Al1 As1 N1 P1 in R3m by LDA → volume 16.0 Å³ per atom
Si4 Ti1 V1 in Amm2 by PBE → density of states within about 0.2 eV of the Fermi level 0.514 states/eV per atom
Pb2ZrHfO6 in Pmm2 by HSE06@PBE → calculated band gap 3.25 eV
VN in Fm-3m, at 10 GPa by LDA → density of states within about 0.2 eV of the Fermi level 0.788 states/eV per atom, mean Fermi velocity 4.668 10⁵ m/s
ordered Ga0.5In1.5O3 in Pm, +1% strain applied along the [100] axis by PET-OMat-S (machine-learned potential) → energy relative to the unstrained cell 0.615 meV/atom, uniaxial stress, positive in tension 1.525 GPa
ZrO2 in P42/nmc, +2.4% biaxial strain in the (001) plane by optB88-vdW → calculated band gap 3.45 eV; vs measured: unstrained ZrO2 (tetragonal, P42/nmc): band gap = 5.8 eV
4H-GeC, +2% equibiaxial strain in (0001) by LDA → energy relative to the unstrained cell 14.41 meV/atom, mean in-plane stress, positive in tension 9.702 GPa
HfZrNi2Al2 in Amm2, +2% biaxial strain in the (001) plane by PBEsol → calculated band gap 0.00 eV
F3 Li1 V1 in R-3, -0.5% equibiaxial strain in (0001) by PBEsol (remark: doubtful) → electron effective mass 4.57 electron masses
PtPdCo2 in C2/m by PBEsol → mean distance from the Co site to its 12 nearest neighbours 2.634 Å
Ge1 Ni1 Pt1 Si1 in Pm, -1% equibiaxial strain in (100) by PBEsol → volume 13.8 Å³ per atom
ordered In0.5Ga0.5P in P3m1 by PBEsol (remark: without LO-TO splitting) → highest zone-center phonon 353 cm⁻¹; vs measured: In0.5Ga0.5P (alloy, F-43m): highest zone-centre phonon = 372 cm⁻¹ (infrared transmission)
CuFe in R-3m by EAM (force field) → bulk modulus 134 GPa
ordered GaTe0.25Se0.75 in P3m1, +0.8% equibiaxial strain in (0001) by r2SCAN+rVV10 → calculated smallest direct gap 0.677 eV
H2 Nb1 O6 Ta1 in C2/c by PBE → formation energy -2.21 eV per atom
Cl1 Re3 S4 in P-1, -3% equibiaxial strain in (001) by LDA → hole mass (harmonic mean over directions) 0.639 m_e